Within PBE0@PBE, Ga6P5As (C222) is found to have a computed E_gap of 2.8 eV.
GaAlS3 (Cc) (biaxial ε∥ = +1.5%, (001) plane) was studied in GLLB-SC (remark: doubtful), where its directionally averaged hole effective mass (harmonic mean) equals 1.229 mₑ.
Sr2CrReO6 (Fm-3m) was studied in SCAN (remark: doubtful), where its D(E) averaged from about 0.2 eV below to about 0.2 eV above EF equals 0.515 states/eV per atom.
HfPtSe4 (C2/m) was studied in rev-vdW-DF2, where its cell volume per atom equals 24 Å3/atom.
Mo3ReSe8 (Pmm2) was studied in LDA, where its E_f equals -0.6 eV atom⁻¹.
Within MEAM (force field), MnCoNi2 (C2/m) is found to have a cell volume per atom of 11 Å3/atom.
D019 V3Sn was studied in MS2, where its D(E) averaged from about 0.2 eV below to about 0.2 eV above EF equals 1.113 states/eV per atom.
In experiments on unstrained CaSO4 (Cmcm), the volume is 12.72 Å³/atom (diffraction). insoluble anhydrite (CaSO4) (biaxial ε∥ = +1%, (100) plane) was studied in optB88-vdW, where its cell volume per atom equals 13 Å3/atom.
Within PBE+D3(BJ), ordered WS1.25Te0.75 (Cm) is found to have a cell volume per atom of 20 Å3/atom.
Ti3In (P63/mmc) (on the lattice of Ti3Al) was studied in rev-vdW-DF2 (remark: doubtful), where its D(E) averaged from about 0.2 eV below to about 0.2 eV above EF equals 0.769 states/eV per atom.
Fe3CoPt3Ni5 (Pmm2) was studied in EAM (force field) (remark: without LO-TO splitting), where its highest-frequency Γ mode without LO–TO splitting equals 289 cm⁻¹.
Ti2TaNbO8 (Pm) was studied in PBE, where its computed E_gap equals 0.0 eV.
Cr2CoB2 (Pnma) was studied in PBE, where its magnetization M equals 0.0 μB/atom.
Within PBEsol, a 2D sheet of BiInBr6 (biaxially strained in plane by +2.4%) is found to have a VBM depth below vacuum of 7.2 eV.
Within SCAN, CaCuOS (Pmmm) is found to have an avg. Fermi velocity vF of 7.026 10⁵ m/s.
Within PBE, Pb2ZnCl6 (I4/mmm) is found to have a computed minimum direct energy gap of 2.779 eV.